Calculated properties

compound  symmetry  system  functional  volume [Å³ per atom]  experiment
Sc2Pt2Al  Immm  -  HSE06  18.2  -
BaNa2GeSSe3  Cm  +2% biaxial strain in the (001) plane  SevenNet-0 (machine-learned potential)  28.6  -
Y₃PdNiCuSi₃  P6̄  under biaxial strain of +1.2% in the (0001) plane  r2SCAN+rVV10  17.7  -
NiGeO₃  R32  -  HSE06  9.5  -
MoPt2Se3Te3  Cm  -  rev-vdW-DF2  23.6  -
Sn  C2/m  -  BEEF-vdW  40.6  Sn (I41/amd): volume 27.06 Å³/atom (298 K, diffraction)
rhombohedral Bi  -  -  r2SCAN  36.7  volume 35.38 Å³/atom (diffraction)
Y₄Ag₃Zn  P4/mmm  -  r2SCAN  23.5  -
Ca₂ZrSnS₆  P2₁/c  under biaxial strain of +0.8% in the (001) plane  r2SCAN  22.5  -
Ta3Ag2  I4/mmm  -  r2SCAN  17.5  -
CaIrGaSn  Cmc21  -  HSE06  20.7  -
γ-TeO2  P212121  +1% uniaxial strain along [001]  rVV10  15.6  unstrained TeO2 (P212121): volume 15.23 Å³/atom (diffraction)
Rh₄Cu₂In₂BC  I4/mmm  -  r2SCAN  13.4  -
InB5N4P2  P-6m2  -  rVV10  14.4  -
SrVB4  P6/mmm  -  r2SCAN  10.4  -
Ga4NP2As  P3m1  at 7.5 GPa  GFN1-xTB (tight binding)  18.9  -